monoclinic K3P2 (C2/c) / hybrid DFT (HSE06) / maximum absolute site-projected moment within P spheres 0.15 Bohr magnetons
rhombohedral MgSiF6 (R-3) / DFT (r2SCAN) / average volume of magnesium atoms by Bader partitioning 4.5 Å3 / average volume of silicon atoms by Bader partitioning 2.3 Å3 / average volume of fluorine atoms by Bader partitioning 13.8 Å3
orthorhombic Am2O5C (Cmcm) / DFT (r2SCAN) / NN C–O separation 1.28 angstrom / NN Am–O separation 2.31 angstrom
triclinic AuMnAg2Cl6 (P1) / hybrid DFT (HSE06) / calculated band gap 0.09 eV
triclinic SnCdGeAsP (P1) / DFT (r2SCAN) / resistivity × MFP, worst axis 665 ×10⁻¹⁶ Ω m²
tetragonal PtTa2Ti2 (I4/mmm) / DFT (r2SCAN) / formation enthalpy -0.45 eV atom⁻¹
tetragonal AlGa2Sb3 (I-4m2) / hybrid DFT (HSE06) / calculated band gap 1.18 eV
monoclinic AgNaP2O6 (C2/c) / DFT (r2SCAN) / hole eff. mass (24° from [101]) 4.5 m0 / effective hole mass parallel to b 6.5 m0 / hole eff. mass (18° from [10−1]) 6.9 m0
orthorhombic ZnZr2As (Amm2) / DFT (r2SCAN) / wavelength of the reflectance dip 520 nm / minimum reflectance of the dip 39 %
orthorhombic Mo5Nb (Cmmm) / DFT (r2SCAN) / elastic constant C44 92.3 GPa / elastic constant C55 156 GPa / elastic constant C66 92.9 GPa
hexagonal Sn3PdRh2Mg3 (P-62m) / DFT (r2SCAN) / NN Mg–Pd separation 2.66 angstrom / NN Mg–Rh separation 2.72 angstrom / NN Pd–Sn separation 2.83 angstrom
tetragonal Pd9NbSb2 (P4/mmm) / DFT (r2SCAN) / plasma energy ħω_p 3.26 eV / root-mean-square Fermi velocity 3.09 ×10⁵ m/s / resistivity–mean free path product (ρλ) 15.8 ×10⁻¹⁶ Ω m² / minimum plasma frequency 2.72 eV / largest intraband plasma frequency 3.50 eV / ρλ product along the best axis 13.9 ×10⁻¹⁶ Ω m²
monoclinic BeNaRbBr4 (P21/m) / r2SCAN+rVV10 / main component Vzz of the EFG tensor at Rb -2.02 ×10²¹ V/m² / Rb quadrupolar asymmetry parameter ηQ 0.93 / Rb quadrupolar coupling constant CQ (absolute value) 6.53 MHz / highest Rb NQR frequency 3.71 MHz / main component Vzz of the EFG tensor at Na -0.43 ×10²¹ V/m² / Na quadrupolar asymmetry parameter ηQ 0.67
monoclinic RhBa4Sb (C2/c) / DFT (r2SCAN) / formation enthalpy -0.60 eV atom⁻¹
triclinic C22H30O6S2 (P-1) / r2SCAN+rVV10 / E(VB) − E(VB−1) 0.82 eV
Y8C5 (C2/m) / DFT (r2SCAN) / Y 4d electron count per atom (filled states) 1.8 / C 2p electron count per atom (filled states) 3.4 / band center ε_2p − EF of occupied C states -1.78 eV
schafarzikite-type MnSb2O4 / hybrid DFT (HSE06) / maximum absolute site-projected moment within Mn spheres 4.22 Bohr magnetons; vs expt.: ordered moment = 4.52 μB (for Mn, neutron powder diffraction)
cubic Ru6Sc2BC (Fm-3m) / DFT (r2SCAN) / plasma energy ħω_p 3.85 eV / root-mean-square Fermi velocity 2.86 ×10⁵ m/s / resistivity–mean free path product (ρλ) 11.6 ×10⁻¹⁶ Ω m²
rhombohedral MnY3Li3S8 (R-3m) / DFT (r2SCAN) / ab-plane hole mass 2.0 m0 / effective mass of holes in the c direction 0.62 m0
KFeCr2O8 (P-3) / r2SCAN+U / NN Cr–O separation 1.60 angstrom / NN Fe–O separation 1.99 angstrom / NN K–O separation 2.95 angstrom
orthorhombic ZnTi3B4 (Pmmm) / DFT (r2SCAN) / Ti 3d contribution to N(EF) in states per eV per Ti atom 0.39 / Zn 3d contribution to N(EF) in states per eV per Zn atom 0.012 / B 2p contribution to N(EF) in states per eV per B atom 0.053
tetragonal ZnPt3Fe2 (P4/mmm) / DFT (r2SCAN) / ħω_p (intraband, unscreened) 6.43 eV / minimum unscreened ħω_p over polarizations 6.30 eV / Q_LSP (−ε′/ε″) at 633 nm 0.04 / fraction of incident sunlight absorbed by an opaque specimen 37 % / VLT (10 nm film) 18 % / width of the hyperbolic frequency range 0.00 eV
hexagonal CuZr6Sb2 (P-62m) / DFT (r2SCAN) / NN Zr–Cu separation 2.65 angstrom / NN Zr–Sb separation 2.99 angstrom
triclinic Fe10O11 (P-1) / hybrid DFT (HSE06) / maximum absolute site-projected moment within Fe spheres 3.99 Bohr magnetons / maximum absolute site-projected moment within O spheres 0.18 Bohr magnetons
tetragonal GaTiSb (P4/nmm) / DFT (r2SCAN) / lightness in the CIE L*a*b* color space 74 / a* coordinate in CIELAB color space -2 / CIELAB b* (+ yellow, − blue) -5 / chroma (C*ab) 5
TlPd3O4 (Fm-3m) / DFT (r2SCAN) / E(VB) − E(VB−1) 0.00 eV
MnNi3 (C2/m) / DFT (r2SCAN) / average partial charge on manganese by Bader partitioning 0.59 e / average partial charge on nickel by Bader partitioning -0.20 e
eta-carbide Co6W6C / DFT (r2SCAN) / shear modulus 118 GPa / elastic modulus (E) 312 GPa / Poisson's ratio 0.32 / density 15.1 g/cm3 / modulus of hydrostatic compression 293 GPa / universal anisotropy index (5G_V/GR + KV/KR − 6) 0.11
YPt5As (P4/mmm) / hybrid DFT (HSE06) / calculated band-gap energy (incl. SOC) 0.00 eV
monoclinic Ir3Rh3Ti2 (Pm) / DFT (r2SCAN) / average partial charge on titanium by Bader partitioning 1.60 e / average partial charge on rhodium by Bader partitioning -0.38 e / average partial charge on iridium by Bader partitioning -0.68 e
monoclinic Pa2GaMnO8 (C2/m) / DFT (r2SCAN) / me* along b 0.96 m0 / electron effective mass at 3° from the normal to the bc plane 7.1 m0 / electron effective mass along a direction 3° from [001] 16 m0
Li3IO4 (Pmn21) / hybrid DFT (HSE06) / calculated minimum direct band gap 4.87 eV / calculated band-gap energy (incl. SOC) 4.58 eV / calculated minimum direct band gap with spin-orbit coupling 4.72 eV